DFT results

In the lab, SnAu (P63/mmc) shows a volume of 22.35 Å³/atom (diffraction). According to DFT-LDA, NiAs-type SnAu has a V/N of 22.0 Å3/atom.
According to EAM (force field), Al4Ag (#166) (-2% uniaxial strain along [11-20]) has a V/N of 16.5 Å3/atom.
At the r2SCAN+D3(BJ) level, Al2B (#194) shows a V/N of 15.3 Å3/atom.
At the PET-OMat-S (machine-learned potential) level, GaZn2Mo (#123) shows a V/N of 14.7 Å3/atom.
At the PET-OMAD-S (machine-learned potential) level, Al3In3As2N3Sb (#8) shows a V/N of 19.1 Å3/atom.
Experiment gives NiNb5 (Fd-3m) at ambient pressure a volume of 16.44 Å³/atom (diffraction). At the DFT (PBEsol) level, NiNb5 (#65) (at 5 GPa) shows a V/N of 15.9 Å3/atom.
At the PET-OMat-S (machine-learned potential) level, Sr7MgSi4 (P-43m) shows a V/N of 35.1 Å3/atom.
According to DFT (PBEsol), PdRu (#129) has a V/N of 14.0 Å3/atom.
According to PET-OMAD-S (machine-learned potential), Al2Hf3B4 (#155) (+0.8% uniaxial strain along [1-100]) has a V/N of 12.3 Å3/atom.
According to MACE-MPA-0 (machine-learned potential), Mn2FeNi (Pmm2) (at 2 GPa) has a V/N of 10.8 Å3/atom.
At the optPBE-vdW level, Ru4NbTi3 (#47) shows a V/N of 15.0 Å3/atom.
At the r2SCAN+SOC level, YZnGa (P63mc) (at 4 GPa) shows a V/N of 19.1 Å3/atom.
According to DFT (PBEsol), Mg2GeSiP4 (#82) has a V/N of 21.3 Å3/atom.
At the r2SCAN meta-GGA level, CoTaGe (#129) shows a V/N of 14.0 Å3/atom.
According to DFT (PBEsol), Al2GaInN4 (#25) has a V/N of 11.8 Å3/atom.
When unstrained CaWO4 (I41/a) is measured, the volume is 13.02 Å³/atom (298 K, diffraction). According to OFR2, CaWO4 (I41/a) (-1.5% uniaxial strain along [001]) has a V/N of 12.7 Å3/atom.